DFT results

| Compound | Space group | System | Method | Remark | Room-temperature resistivity [μΩ·cm] | expt. |
|---|---|---|---|---|---|---|
| Hf4SiC2S | P-6m2 | - | DFT (PBEsol) | - | 40 | - |
| Ba4O3F | #221 | - | DFT (PBEsol) | - | 37 | - |
| ZnZr2C | #166 | - | r2SCAN meta-GGA | - | 25 | - |
| Hf2TaV3N6 | R32 | on the lattice of Hf2TaNb3N6 | DFT (PBEsol) | - | 99 | - |
| B1 tantalum(IV) carbide | - | +1.5% uniaxial strain along [110] | r2SCAN meta-GGA | doubtful | 21 | unstrained TaC (NaCl type, Fm-3m): resistivity 30 μΩ cm |
| Nb4ZnSiC2 | P-6m2 | on the lattice of Nb4ZnAlC2 | DFT (PBEsol) | - | 71 | - |
| In2AuPd | #123 | - | DFT (PBEsol) | - | 19 | - |
| La2TeS | #166 | - | DFT (PBEsol) | - | 37 | - |
| β-elemental tin | - | - | DFT (PBEsol) | - | 10 | resistivity 12 μΩ cm (metallic) |
| SrCuGe2Si | I4mm | - | r2SCAN meta-GGA | - | 15 | - |
| ZrHfN2 | #166 | - | DFT (PBEsol) | - | 13 | - |
| Al2Mg6Ba | #123 | - | DFT (PBEsol) | - | 14 | - |
| LuLaPS | #160 | - | DFT (PBEsol) | - | 15 | - |
| TiRu2Nb | #225 | - | r2SCAN meta-GGA | - | 47 | - |
| CdMg3 | #221 | - | DFT (PBEsol) | - | 5 | - |
| Zn2LaBaSb2 | #164 | - | DFT (PBEsol) | - | 87 | - |
| TiNb3CN2 | #44 | - | DFT (PBEsol) | - | 49 | - |
| Ag2CuAl3 | P3m1 | - | DFT (PBEsol) | - | 7 | - |
| zirconium sulfocarbide MAX phase | - | - | r2SCAN meta-GGA | - | 16 | resistivity 176 μΩ cm (211 MAX phase, hexagonal, ceramic, 99.2% dense, 293.15 K, four-probe) |
| Ti4B2PSe | #187 | - | r2SCAN meta-GGA | - | 38 | - |
| InMgLi2 | #225 | - | r2SCAN meta-GGA | - | 9 | - |
| BaPdAgGa | R3m | - | r2SCAN meta-GGA | - | 26 | - |
| Zr2SbP | #194 | - | DFT (PBEsol) | - | 27 | - |
| Zn2NbTi3 | #123 | - | DFT (PBEsol) | - | 49 | - |
| IrNbMoTi | #216 | on the lattice of TiTaNbIr | DFT (PBEsol) | - | 41 | - |
| Ta3CN2 | #189 | - | DFT (PBEsol) | - | 20 | - |
| ZnTi3C | #194 | - | DFT (PBEsol) | - | 66 | - |
| GaPd2Sc | #194 | - | r2SCAN meta-GGA | - | 24 | - |
| Ti2NbHfN2 | #6 | - | r2SCAN meta-GGA | - | 47 | - |
| L12 tantalum trialuminide | - | - | DFT (PBEsol) | - | 19 | TaAl3 (I4/mmm): resistivity 141.9 μΩ cm |
| BaCaSi4 | P-3m1 | - | DFT (PBEsol) | - | 24 | - |
| Ir2CoSi6 | #164 | - | DFT (PBEsol) | - | 23 | - |